GaAl2N3 in P3m1, -3% biaxial strain in the (0001) plane; PBE; computed E_g^dir: 2.954 eV; vs observed: GaAl2N3 (alloy, P63mc): band gap = 4.87 eV (film, optical transmittance and reflectance)